Task: estimate the PBE+U result for Sr4MnRe2O12 (R3m).
Answer: net moment 0.3 μB per atom

Task: estimate the PBE+U result for Co2GaAlO5 (P6_3/mmc).
Answer: net moment 0.0 μB per atom

Q: What does SCAN give for YMn6Sn6 (P6/mmm) (+2.4% uniaxial strain parallel to [0001])?
A: The net moment is 1.4 μB per atom.

Q: What does PBE give for MnTe (Cmcm) (-1.2% uniaxial strain parallel to [010])?
A: The net moment is 0.0 μB per atom.

Q: What does PW91 give for Cs4IrPtF12 (P-3m1)?
A: The net moment is 0.1 μB per atom.

In experiments on Co (Fm-3m), the saturation moment per atom is 1.7 μB (fcc, approximate value).
Task: estimate the PBE+SOC result for Co (Fm-3m).
Answer: net moment 1.6 μB per atom

Measurements on unstrained FePt (P4/mmm) find a net moment of 1.7 μB/atom.
Task: estimate the SCAN result for fct FePt ((001) biaxial strain, ε_∥ = +1.5%, ε_⊥ = 0).
Answer: net moment 1.8 μB per atom

Measurements on EuTiO3 (I4/mcm) find a saturation moment per atom of 1.346 μB (perovskite, slightly tetragonal at low temperature, powder, SQUID magnetometry).
Q: What does LDA give for antiferrodistortive EuTiO3?
A: The net moment is 1.4 μB per atom.

Q: What does PBEsol give for Ta4FeS8 (F-43m)?
A: The net moment is 0.3 μB per atom.

Q: What does PBEsol give for MnFe2Pt4Ni5 (P4mm) (+3% [001] uniaxial strain, lateral dimensions fixed)?
A: The net moment is 1.2 μB per atom.

Q: What does PBE give for HfCrN (Cmmm) (shear strain of +3.38% between the [100] and [001] directions)?
A: The net moment is 0.2 μB per atom.

Q: What does PBE give for Y2MnFeO6 (P-6m2) (P = 16 GPa) (remark: not the ground state)?
A: The net moment is 0.8 μB per atom.

Task: estimate the PBE result for an atomically thin sheet of TaVNb2S8.
Answer: net moment 0.1 μB per atom

Q: What does PBEsol give for MnS (R-3m) (+1.6% biaxial strain in the (0001) plane, other dimensions held)?
A: The net moment is 0.0 μB per atom.

Task: estimate the PBE+U result for SrTi2Mn2O9 (Pmmn).
Answer: net moment 0.4 μB per atom

Q: What does PBEsol give for Ba2MnVO6 (Pmm2)?
A: The net moment is 0.3 μB per atom.

Task: estimate the vdW-DF-C09 result for KBiRu2O6 (Imm2) (-3% uniaxial strain parallel to [001]).
Answer: net moment 0.3 μB per atom

Q: What does PBE give for Sr3HfRuO7 (I4mm) (remark: doubtful)?
A: The net moment is 0.2 μB per atom.

Task: estimate the r2SCAN result for TiIn (Pm-3m) (remark: doubtful).
Answer: net moment 0.3 μB per atom

Q: What does PW91 give for Co2AgAl (Fm-3m)?
A: The net moment is 0.3 μB per atom.

Q: What does PBE give for tetragonal Fe2As (biaxially strained by -0.75% in the (001) plane)?
A: The net moment is 1.1 μB per atom.

Q: What does PBEsol give for Sr2RuNbO6 (P4/mmm) (+2% uniaxial strain along [001])?
A: The net moment is 0.1 μB per atom.

Task: estimate the LAK result for CoIr (P6_3/mmc) (remark: not the ground state).
Answer: net moment 1.3 μB per atom

Task: estimate the r2SCAN result for Lu2MnPtO6 (P2_1/c).
Answer: net moment 0.0 μB per atom